DFT results

With DFT (PBE), we obtain for orthorhombic Nb2SC (Imm2) a theoretical electronic band gap of 0.00 eV. Experimentally, Nb2SC (P63/mmc) has a band gap of 0 eV (a metal, no gap).

Calculations on trigonal La2ScTl9 (P-3m1) with DFT (PBEsol) yield a near-Fermi-level density of states (DOS, window half-width ≈ 0.4 eV) of 0.568 states/eV per atom.

Calculations on a (110) film of CoGa (about 12 Å thick, with Al for the outermost Ga) with DFT (PBE) yield a work function Φ of 4.86 eV.

With HSE06@PBE, we obtain for W_Mo (site 2 of 4) in trigonal Mo4SSe7 (P3m1) (1 in 12) a theoretical width of the largest electronic gap close to E_F of 1.143 eV and a theoretical energy of the lowest unoccupied state relative to the highest occupied state of 1.143 eV.

Calculations on N_O (next to 1 Ir and 2 Nb) in orthorhombic Ir2NbVO8 (Pmmm) (1 in 16) with DFT (PBEsol) yield a substitution energy of 2.75 eV.

With DFT-LDA, we obtain for orthorhombic B5P3As2 (Imm2) a formation energy from the elements of -0.29 eV atom⁻¹.

With DFT (PBEsol), we obtain for a sheet of 3R-MoSe2 (R3m) (4 layers) a theoretical electronic band gap of 0.80 eV. Experiment gives MoSe2 (3-layer polytype, R3m) an optical gap of 1.51 eV (nanostructure, 2 layers, photoluminescence).

Calculations on Si_As (site 3 of 3) in a sheet of Ge2AsP (16.7% Si) with DFT (r2SCAN) (remark: doubtful) yield an ionization potential (IP) of 5.68 eV.

With DFT (PBEsol), we obtain for orthorhombic VCoSi (Pnma) a unit-cell parameter a of 5.893 Å, a lattice constant b of 3.520 Å, a lattice parameter c of 6.753 Å, a theoretical density of 6.541 g cm⁻³, a mean NN distance of 2.310 Å and a min. internuclear distance of 2.222 Å. As measured, it has a = 5.954, b = 3.596, c = 6.856 Å (293 K, diffraction, on the paper's own axes).

Calculations on a (110) slab of B19 TiAu (6.1 Å film) with RPBE yield a net magnetization of 0.35 μ_B/atom.

Calculations on a slab model of the (11-20) surface of HfNbC2 (about 8 Å thick ({110} on the underlying cubic axes), with Ta for the outermost Nb) with DFT (PBE) yield a mean NN distance of 2.178 Å, a vertical height h between the lowest and highest atoms of 6.392 Å and a substituent–host NN distance in the slab of 2.081 Å.

With DFT-LDA, we obtain for a sheet of TaSnSe4 (P2/m) (1 layer) a work function Φ of 5.56 eV.

With DFT (PBE), we obtain for orthorhombic TaNbAsP (Imm2) a formation energy from the elements of -0.81 eV atom⁻¹.

With DFT-LDA, we obtain for an isolated sheet of rhombohedral TaSTe (R3m) (2 layers) (remark: doubtful) a work function Φ of 5.14 eV.

Calculations on Ta_Hf in orthorhombic HfTiSi4 (F222) (1 in 6) with DFT (PBEsol) (remark: doubtful: it includes the strain energy of another functional's geometry) yield a substitution energy of -0.08 eV.

Calculations on neutral H_i in trigonal K2NaCl3 (P-3m1) (24-atom cell) with DFT (PBE) yield a theoretical width of the largest electronic gap close to E_F of 2.237 eV and a theoretical energy of the lowest unoccupied state relative to the highest occupied state of 2.237 eV.

With MACE-MPA-0 (machine-learned potential), we obtain for a (11-20) slab of rhombohedral Hg3Zn2SeTe4 (R3m) (6.6 Å film) a surface energy γ of 0.10 J/m2.

With DFT-LDA, we obtain for a sheet of SnPtS3Se (Pm) (2 layers) a hole effective mass (harmonic mean over directions) of 0.729 m0.

Calculations on a (001) slab of cubic palladium (Pd) (Fd-3m) (6.6 Å film) with DFT (r2SCAN) yield a surface energy γ of 1.61 J/m2. Experimentally, Pd (fcc, Fm-3m) has a mean surface energy of 2.1 J/m².

With PBE0, we obtain for neutral Se_Pb in rock-salt lead monoselenide (Fm-3m) (32-atom cell) a maximum spin magnetic moment on a single atom of 0.847 μB.

Calculations on B1 cadmium(II) selenide with DFT (PBEsol) yield a unit-cell parameter a of 5.627 Å, a theoretical density of 7.133 g cm⁻³, a mean NN distance of 2.814 Å and a min. internuclear distance of 2.814 Å. Experimentally, CdSe (P63mc) has a density of 5.74 g/cm³ (300 K).

Calculations on an isolated sheet of alpha-stannous selenide (1 layer) with HSE06@PBE yield an ionization potential (IP) of 4.56 eV. Measurements on SnSe (orthorhombic (GeS-type, Pnma)) find an ionisation energy of 4.92 eV ((100) face, XPS secondary cut-off).

Calculations on Na_Ba in cubic BaSr (Pm-3m) (1 in 16) with DFT (r2SCAN) (remark: doubtful: it includes the strain energy of another functional's geometry) yield a substitution energy of 0.23 eV.

With MACE-MPA-0 (machine-learned potential), we obtain for neutral S_Hg (site 1 of 2) in rhombohedral Cd3Hg2S5 (R3m) (30-atom cell, from the pure elements) a defect formation enthalpy ΔH_f of 1.94 eV.

Calculations on tetragonal Zr2CuSe4 (I41/amd) with DFT (PBE) yield a near-Fermi-level density of states (DOS, window half-width ≈ 0.4 eV) of 0.382 states/eV per atom.

Calculations on vanadium substituting for titanium in monoclinic zirconium titanate (ZrTiO4) (P21) (1 in 4) with DFT (PBE) yield a total spin moment per cell of 1 μB and a maximum spin magnetic moment on a single atom of 0.947 μB.

With DFT (PBE), we obtain for a (010) slab of orthorhombic WNbO4 (Cmmm) (14.1 Å film) a work function Φ of 4.79 eV.

Calculations on Na2S (Pnma) with HSE06@PBE yield a theoretical E_g (direct) of 3.244 eV.

With DFT (PBEsol), we obtain for orthorhombic Sc2SnGeSb2Te8 (C222) a formation energy from the elements of -0.42 eV atom⁻¹.

With DFT (r2SCAN), we obtain for a (110) slab of orthorhombic TiGeSi (Fdd2) (8.5 Å film) a surface energy γ of 1.60 J/m2.

With SevenNet-l3i5 (machine-learned potential), we obtain for the (010) surface of CaCdS2O8 (Amm2) (6.9 Å film) a surface energy γ of 0.18 J/m2.

Calculations on a (10-10) slab of hexagonal cadmium(II) telluride (16.2 Å film) with hybrid DFT (HSE06) yield an E_vac − E_CBM of 3.95 eV. Experiment gives CdTe (cubic, F-43m) an electron affinity of 4.4 eV.